DFT results

When PbSrHfTiO6 in Pmm2 is calculated with DFT-LDA, the calculated widest DOS gap near the Fermi level E_F is 2.353 eV and the calculated E_LUMO − E_HOMO is 2.353 eV. We ran mBJ on a substitutional Se impurity at the Cl site in lithium tetrachlorozincate in I41/amd (site fraction 1/16) (remark: doubtful) and found that its calculated widest DOS gap near the Fermi level E_F is 2.724 eV. We ran GGA-PBEsol on a substitutional Zn impurity at the Co site in HT-lithium cobalt oxide (site fraction 1/7) (remark: doubtful) and found that its calculated widest DOS gap near the Fermi level E_F is 0.938 eV. We ran GGA-PBE on N substituting for O in ZnO in Imm2 (under -4.5% of biaxial strain in the (110) plane, 6.25% N) and found that its calculated widest DOS gap near the Fermi level E_F is 0.590 eV and its calculated E_LUMO − E_HOMO is 0.000 eV. Experimentally, undoped ZnO (phase not stated) has a band gap of 3.37 eV (intrinsic ZnO). We ran HSE on a neutral In-on-P antisite defect in InPS4 in I-4 (supercell size: 30 atoms) and found that its calculated widest DOS gap near the Fermi level E_F is 2.635 eV and its calculated E_LUMO − E_HOMO is 0.169 eV. As measured, undoped InPS4 (I-4) has a band gap of 3.44 eV. We ran HSE06@PBE on a neutral O interstitial in KLiTa2O6 in R3 (30-atom cell) and found that its calculated widest DOS gap near the Fermi level E_F is 4.301 eV and its calculated E_LUMO − E_HOMO is 4.301 eV. When K4ZnP2 in R-3m is calculated with HSEsol, the calculated widest DOS gap near the Fermi level E_F is 1.642 eV and the calculated E_LUMO − E_HOMO is 1.642 eV. We ran LAK on P substituting for Si in 3C-SiC in F-43m (1 in 16) and found that its calculated widest DOS gap near the Fermi level E_F is 2.105 eV and its calculated E_LUMO − E_HOMO is 0.000 eV. In experiments on undoped SiC (β (cubic, 3C), F-43m), the band gap is 2.3 eV. We ran GGA-PBEsol on ilmenite lithium niobate and found that its calculated widest DOS gap near the Fermi level E_F is 3.957 eV and its calculated E_LUMO − E_HOMO is 3.957 eV. Experiment gives LiNbO3 (R3c) an optical gap of 3.91 eV (UV absorption edge at an absorption coefficient of 20 cm-1). We ran HSE06@PBE on Rb substituting for Cs in hexagonal CsMgCl3 in P63/mmc (1 in 6) and found that its calculated widest DOS gap near the Fermi level E_F is 6.441 eV and its calculated E_LUMO − E_HOMO is 6.441 eV. In the lab, undoped CsMgCl3 (P63/mmc) shows a band gap of 8.5 eV. We ran MS2 on a substitutional F impurity at the O site (next to 1 Sn and 1 Ti) in Ba2TiSnO6 in Amm2 (16.7% F substitution) (remark: doubtful) and found that its calculated widest DOS gap near the Fermi level E_F is 0.937 eV. We ran RPBE on a substitutional Bi impurity at the Ti site (site 2 of 2) in BST50 in R3m (25% Bi substitution) and found that its calculated widest DOS gap near the Fermi level E_F is 1.203 eV and its calculated E_LUMO − E_HOMO is 0.000 eV. Experiment gives Ba0.5Sr0.5TiO3 (alloy, Pm-3m) an optical gap of 3.96 eV (film). When PbSi2C3 in P63mc is calculated with HSE06@PBE, the calculated widest DOS gap near the Fermi level E_F is 1.244 eV and the calculated E_LUMO − E_HOMO is 1.244 eV. We ran HSEsol on a neutral Zn vacancy in CdZnSSe in R3m (supercell size: 28 atoms) and found that its calculated widest DOS gap near the Fermi level E_F is 1.755 eV, its total spin magnetic moment of the cell is 2 μ_B and its largest on-site spin moment is 0.231 μ_B. When Cd0.5Zn0.5S0.5Se0.5 (wurtzite, P63mc) is measured, the band gap is 2.45 eV (film, 300 K, optical transmission). When S substituting for N (site 4 of 4) in Mg2GeSiN4 in Pc (1 in 16) is calculated with GGA-PBE, the calculated widest DOS gap near the Fermi level E_F is 2.799 eV and the calculated E_LUMO − E_HOMO is 0.000 eV. We ran GGA-PBE on HfSiC2 in P3m1 and found that its calculated widest DOS gap near the Fermi level E_F is 0.784 eV and its calculated E_LUMO − E_HOMO is 0.784 eV.